First-principles data

Formula, Space group, System, Functional, Remark, Result, experiment
6H-SiC, No. 186, started as P63mc (form 1), rev-vdW-DF2, -, ΔE relative to P3m1 -793.2 meV/atom, -
GaPSe4, I-4, -2.4% biaxial strain in the (001) plane, GLLB-SC, -, calculated band gap 2.63 eV, -
orthorhombic NbWO5, No. 38, -2.4% biaxial strain in the (001) plane, PBEsol, -, lattice parameter a 3.734 Å; lattice parameter b 3.716 Å; c-axis length 13.21 Å; volumetric mass density 6.467 g/cc; mean distance to the closest neighbouring atom 1.890 Å; min. Nb–1NN distance 1.867 Å, -
Hf2Pt2Se3S5, -, sheet, PBEsol, -, electron affinity (EA) 4.77 eV, -
hexagonal WVP2I2, No. 187, -, r2SCAN+rVV10, -, density of states N(E) averaged over approximately EF ± 0.2 eV 0.996 states/eV per atom, -
Na5AgF6, P2/m, -, PBEsol, doubtful, mh* (harmonic average over directions) 8.720 m₀, -
orthorhombic CsSnClI2, No. 47, -1% uniaxial strain along [010], PBE, -, volume 43.7 A^3/atom, -
orthorhombic Rb2PtS2, No. 71, -3.6% uniaxial strain along [100], CHGNet 0.3.0 (machine-learned potential), -, volume 27.4 A^3/atom, unstrained Rb2PtS2 (Immm): volume = 26.33 Å³/atom (diffraction)
WMoTe4, -, "2D sheet, +2% uniaxial strain along a shortest lattice vector", PBEsol, -, "density of states at the Fermi level 0.140 states/eV per atom; strain-induced change in total energy 3.215 meV/atom; σ2D (uniaxial, tensile positive) 1.453 N/m", -
monoclinic Au2PdIn3Sn6, No. 8, -, PBEsol, -, volume 24.9 A^3/atom, -
rhombohedral InGaO3, No. 148, +1% biaxial strain in the (0001) plane, r2SCAN, -, mh* (harmonic average over directions) 1.962 m₀; strain-induced change in total energy 2.588 meV/atom; average in-plane stress (tensile positive) 3.881 GPa, -
cubic RuSi2, No. 225, -, optB88-vdW, -, density of states at the Fermi level 0.872 states/eV per atom; mean Fermi velocity ⟨vF⟩ 5.076 10⁵ m/s, -
hexagonal Pb5HgS6, No. 187, -, r2SCAN, -, ΔEf -0.47 eV per atom, -
KTl2AsO4, I-42m, -, SevenNet-l3i5 (machine-learned potential), without LO-TO splitting, highest Γ-point phonon frequency 715 cm-1, -
monoclinic Mg4Hg2SeSTe4, No. 5, -, LDA, -, calculated lowest direct band-gap energy E_dir 0.856 eV, -
rhombohedral GaAlNSb, No. 160, -, PBEsol, -, volumetric mass density 5.279 g/cc; mean distance to the closest neighbouring atom 2.119 Å; lattice parameter a 3.550 Å; c-axis length 20.10 Å; N-site bond length averaged over the 4 nearest neighbours 2.041 Å, -
tetragonal BaSrZr2O6, No. 123, -, PBEsol, -, volume 14.4 A^3/atom, -
quartz (SiO2), No. 152, -, PBEsol, -, ΔE relative to P3221 0.00 meV/atom, -
Sn3GeO8, Cmmm, -3% uniaxial strain along [001], revPBE, -, mh* (harmonic average over directions) 1.544 m₀; strain-induced change in total energy 11.03 meV/atom; σ_uniaxial (tensile > 0) -9.941 GPa, -
orthorhombic TiSiO4, No. 65, "+2% biaxial strain in the (001) plane, other dimensions held", PBE, without LO-TO splitting, highest Γ-point phonon frequency 782 cm-1, -
TiSSe, P-3m1, -, PBE+D3(BJ), -, volume 19.6 A^3/atom, -
HfTiSi2, P21/m, +1% biaxial strain in the (100) plane, PBEsol, -, density of states N(E) averaged over approximately EF ± 0.2 eV 0.286 states/eV per atom; strain-induced change in total energy 3.206 meV/atom; average in-plane stress (tensile positive) 3.117 GPa, -
Ga6TeSe2S3, -, "2D sheet, -1.6% uniaxial strain along a shortest lattice vector", r2SCAN, -, calculated lowest direct band-gap energy E_dir 2.321 eV, -
B2 NiZn, -, -, PBE, without LO-TO splitting, highest Γ-point phonon frequency 237 cm-1, -
BiOI, Pnma, -, LDA, -, effective mass of electrons 0.45 m₀, -
SnTiI8, P2, -, PBE, doubtful: it includes the strain energy of another functional's geometry, ΔEf -0.67 eV per atom, -
orthorhombic MgSn2O5, No. 63, -, PBEsol, -, effective mass of electrons 0.25 m₀, -
trigonal MnNbP2, No. 164, at 4.5 GPa, rSCAN, -, magnetic moment 0.56 μB/atom, -
tetragonal KLaFeTaO6, No. 99, -, PBEsol, not the ground state, density of states N(E) averaged over approximately EF ± 0.2 eV 0.337 states/eV per atom; spin polarization around the Fermi energy -52.14 %; maximum site-projected spin moment 2.798 μB, -
cubic BaTaO3, No. 221, -, PBEsol, -, Poisson's ratio (Hill) 0.288; longitudinal sound velocity vl (polycrystalline) 6.031 km s⁻¹; transverse acoustic velocity vT in polycrystalline form 3.289 km s⁻¹; ΘD (elastic) 457.4 K, -
trigonal ZnSiN2, No. 156, -, PET-OMAD-S (machine-learned potential), -, second-order elastic constant C44 72.52 GPa; Poisson's ratio (Hill) 0.280; longitudinal sound velocity vl (polycrystalline) 7.982 km s⁻¹; transverse acoustic velocity vT in polycrystalline form 4.414 km s⁻¹; ΘD (elastic) 669.5 K, -
rock salt CsF, No. 225, -, GW (G₀W₀@PBE), -, calculated band gap 8.22 eV, band gap = 10.0 eV